Crystal & Symmetry & Case & Functional & Remark & Cell volume per atom [A^3/atom] & experiment \\
\hline
Ag3CuAl4 & P4/mmm & - & TM & - & 15 & - \\
SrMn$_2$P$_2$ & P$\bar{3}$m1, No. 164 & - & DFT-LDA & doubtful & 17 & - \\
famatinite Cu3SbS4 & I-42m & - & DFT (PBEsol) & - & 19 & volume 19.55 Å³/atom (diffraction) \\
orthorhombic-II ZrO$_2$ & - & - & rigid-ion Morse (force field) & - & 10 & ZrO2 (P21/c): volume 11.73 Å³/atom (298 K, diffraction) \\
ordered Cd$_{0.75}$Hg$_{0.25}$S$_{0.25}$Te$_{0.75}$ & P3m1, No. 156 & [11$\bar{2}$0] axis strained uniaxially by -1.5% & Stillinger-Weber (force field) & - & 31 & - \\
alpha-Sn & - & - & HISS & - & 34 & volume 34.19 Å³/atom (diffraction) \\
CsCdAs & P4/nmm, No. 129 & - & PET-MAD-S 1.6 (machine-learned potential) & - & 32 & - \\
ReAlPb & P4/nmm, No. 129 & - & DFT (PBEsol) & - & 19 & - \\
Rb2LiInF6 & Fm-3m & - & r2SCAN meta-GGA & - & 15 & - \\
CaAl2O4 & P21/m & +0.8% biaxial strain in the (001) plane & rigid-ion Morse (force field) & - & 10 & unstrained CaAl2O4 (P21/c): volume 12.76 Å³/atom (diffraction) \\
ordered PtSi$_{1.25}$Ge$_{0.75}$ & P$\bar{4}$3m, No. 215 & - & HSE06 hybrid DFT & - & 17 & - \\
CaLaAuZn & F$\bar{4}$3m, No. 216 & - & SOGGA & - & 24 & - \\
AlS & P6$_3$/mmc, No. 194 & external pressure of 6 GPa & DFT-LDA & - & 18 & - \\
KPS & P21/m & - & r2SCAN meta-GGA & - & 27 & - \\
RhZn$_2$Al & I$\bar{4}$m2, No. 119 & - & DFT (PBEsol) & - & 14 & - \\
Ca$_2$HgSi & Fm$\bar{3}$m, No. 225 & - & DFT (PBEsol) & - & 24 & - \\